formula  space group  case  observed  method  calculated VBM–CBM gap [eV]
Mg2ScTaO6  R3  -  -  PBEsol  4.42
ScTiMo₄  F-43m, No. 216  -  -  HSE06  0.00
SrMg2O3  Immm  -  -  AK13  5.27
Rb2NaRhBr6  P-3m1  -  -  HSE06  3.07
La2ZnIn  Pmm2  -  -  WC  0.00
Mo₃N  R-3c, No. 167  -  -  r2SCAN  0.00
Ag₂CaPbBr₆  R3, No. 146  -  -  LDA (VWN)  2.19
Fe₃Co₄Ge  P4/mmm, No. 123  pressure: 2 GPa  -  LDA (VWN)  0.00
Al5P3BiSb  R3m  -  -  HISS  0.43
ordered Mg₀.₅Cd₀.₅PbAs₂  I-4, No. 82  with the lattice vectors of MgCdPb₂P₄  -  HSE06  0.37
CsRbNa2S2  P4mm  -  -  HSE06  3.34
ScSbSe  P4/nmm, No. 129  uniaxial strain ε = +1.5% along [001]  -  v2-sregTM  0.00
CaO  P6₃/mmc, No. 194  -  CaO (Fm-3m): band gap = 6.9 eV (direct, from optical data)  HSE06  4.84
zinc-blende CdS  F-43m  +2% uniaxial strain along [110]  unstrained CdS (F-43m): band gap = 2.5 eV  HSE06  1.83
Gd2BiO2  I4/mmm  +2% biaxial strain in the (001) plane, other dimensions held  -  SCAN+rVV10  0.00
BeCdSe₂  P-4m2, No. 115  with the lattice vectors of BeZnSe₂  -  r2SCAN50  5.58
ordered LaP₀.₂₅As₀.₂₅Sb₀.₅  P2/m, No. 10  -  -  HISS+SOC  0.00
Ni₇Hg  Fm-3m, No. 225  -  -  r2SCAN  0.00
InGa2P3  Cmc21  +2.4% biaxial strain in the (100) plane, other dimensions held  -  mBJ  1.79
NaLi2SbBr6  R-3  on the lattice of NaLi2AsBr6  -  HSE06  3.78
Cd2Be2S3Se  R3m  -1% uniaxial strain along [1-100]  -  sX-LDA  2.17
ordered Mg₀.₄Cd₀.₂Zn₀.₄Se  I-4m2, No. 119  with the lattice vectors of Mg₂CdZn₂S₅  -  HSE06  3.12
CsTlGeCl₅Br  Imm2, No. 44  -  -  HSE06  3.12
NbMo₂VSi₄  Pmm2, No. 25  -  -  optPBE-vdW  0.00
ordered CdSe₀.₂₅Te₀.₇₅  I-42m, No. 121  -  -  HISS+SOC  1.54
GaAlTe₃  Cmc2₁, No. 36  -  -  vdW-DF2  0.41
SrSnP  P4/nmm, No. 129  -  band gap = 0 eV (a metal, no gap)  HSE12s  0.00
Y₂AgGa  P4/mmm, No. 123  with the lattice vectors of Y₂CuGa  -  PBEsol+SOC  0.00
ordered MgSn₀.₅Ge₀.₅As₂  I-4, No. 82  -  -  M06-2X  3.62
Ba2Te2SeS  P1  +2.4% biaxial strain in the (001) plane, other dimensions held  -  MS0  0.65
InAl₆N₇  R3m, No. 160  -  -  r2SCAN  1.78
LiNbO2  P63/mmc  +2.4% biaxial strain in the (11-20) plane, other dimensions held  -  r2SCANh  2.18